* CrMo₃N₄ (P6̄m2): PBE (remark: doubtful) bulk modulus B_0 346 GPa
* GaAg₂Li (Fm3̄m), (110)-oriented surface, d_slab = 6.6 Å: PBE (remark: doubtful: it includes the strain energy of another functional's geometry) specific surface energy 0.88 J/m^2
* bilayer iridate Ir₂Sr₃O₇ (Ccce), neutral missing strontium atom (V_Sr) (8-fold site), 48-site supercell, all Δμ = 0 relative to the elemental phases: r2SCAN formation enthalpy 6.75 eV
* BaPI (Cc), (010)-oriented surface, d_slab = 5.1 Å: r2SCAN (remark: doubtful: the cells may differ in a second way, such as a distortion that only some of them made, so their differences needn't come from the stated change) electron affinity 2.50 eV
* Zr₂CN (P3̄m1), (101̄0)-oriented surface, d_slab = 11.2 Å: PBE specific surface energy 2.32 J/m^2
* K2NaNb3O9 (P3m1): PBE0@PBE computed E_g 4.93 eV
* Mo₂Ti (Fmmm), (010)-oriented surface, d_slab = 9.1 Å: PBE specific surface energy 2.38 J/m^2
* HfPdSi (Pnma): PET-MAD-S 1.6 (machine-learned potential) volume 16.0 A^3/atom [experimental value: volume 16.05 Å³/atom (diffraction)]
* GeSb2S2Te2 (R3m): LDA direction-averaged hole mass m_h (harmonic mean) 0.526 m0
* MnSe (manganese selenide) (P6₃/mmc): LDA (remark: not the ground state) magnetic moment per atom 1.80 μB/atom
* Al₃Ga₂P₃As₂ (Imm2): PBE computed E_g 1.51 eV
* 4H-silicon carbide (P6₃mc): PBE volume 10.5 A^3/atom [experimental value: SiC (R3m): volume 10.34 Å³/atom (diffraction)]